DFT results

## CdZn2O3 in P3m1, #156, -2% biaxial strain in the (0001) plane
DFT (PBE) results
energy difference ΔE with respect to the unstrained lattice: 5.823 meV/atom
average in-plane stress (tensile positive): -3.326 GPa

## Mg2MnNb2O8 in C2/c
PBE+U results
lattice constant a: 19.50 Å
length of lattice vector b: 6.058 Å
c lattice constant: 5.217 Å
conventional unit cell angle β: 90.20 deg

## SrAg4CTe in R3m, #160
PET-MAD-S 1.6 (machine-learned potential) results
frequency of the lowest Γ-point optical mode (negative values denote imaginary frequencies): -113.9 cm⁻¹

## chalcopyrite copper gallium diselenide, +3% biaxial strain in the (001) plane
DFT (PBE) results
lattice constant a: 5.842 Å
c lattice constant: 10.87 Å
D_calc: 5.212 g/cm^3
average nearest-neighbor distance: 2.466 Å
shortest Ga–neighbor distance in the first coordination shell: 2.487 Å
distance from Ga to its farthest first-shell neighbor: 2.487 Å
lab value: unstrained CuGaSe2 (I-42d): a = 5.618 Å; unstrained CuGaSe2 (chalcopyrite, I-42d): density = 5.57 g/cm³ (298 K)

## VNbO4 in Cmmm, #65
revPBE results
remark: doubtful: it includes the strain energy of another functional's geometry
formation energy: -2.3 eV atom⁻¹

## GeSi3 in P3m1, #156, +1.6% uniaxial strain along [0001]
DFT (PBE) results
lattice constant a: 3.895 Å
c lattice constant: 6.550 Å
D_calc: 3.028 g/cm^3
average nearest-neighbor distance: 2.398 Å
shortest Si–neighbor distance in the first coordination shell: 2.388 Å
distance from Si to its farthest first-shell neighbor: 2.468 Å

## Mg2SnCdSe4 in P4/mmm, #123
AM05 results
DOS near EF (about ±0.2 eV): 0.107 states/eV per atom

## Cr5B3 in I4/mcm, #140, -3.6% uniaxial strain along [001], other dimensions held
DFT (PBEsol) results
DOS near EF (about ±0.4 eV): 0.731 states/eV per atom

## HfZrSe4 in I-4m2, #119
DFT (PBE) results
remark: without LO-TO splitting
top zone-centre optical mode: 199 cm⁻¹

## rock salt strontium telluride in Fm-3m, #225, -1.6% biaxial strain in the (001) plane
GW (G₀W₀@PBE) results
computed band gap: 2.6 eV
lab value: unstrained SrTe (Fm-3m): smallest direct gap = 3.6 eV (optical spectroscopy)

## Mn2NCl in Pm, #6
DFT (PBEsol) results
magnetic moment: 0.0 μ_B/atom

## Y2GaAlO6 in P-6m2, #187, on the lattice of Sc2GaAlO6
GW (G₀W₀@PBEsol) results
computed band gap: 5.6 eV

## nickel monoaluminide in R-3m, #166
revPBE results
formation energy: -0.4 eV atom⁻¹
lab value: NiAl (CsCl type, Pm-3m): formation enthalpy = -28.3 kcal/mol, or -0.614 eV/atom (298 K)

## VPt2Si3 in Pmc21, #26
PET-OMAD-S (machine-learned potential) results
mean atomic volume: 14 A^3/atom

## Zn2InAl3O8 in Cm, #8
DFT (PBEsol) results
average In-site bond length (5 nearest neighbors): 2.073 Å

## In8As5Sb3 in Pm, #6, -1.5% biaxial strain in the (100) plane
DFT (PBE) results
computed band gap: 0.0 eV